Compound, Space group, Functional, Computed band gap [eV], experimental value
BYNO (Ba₂YNbO₆), No. 225, HSE06, 4.5, "band gap 3.8 eV (powder, diffuse reflectance)"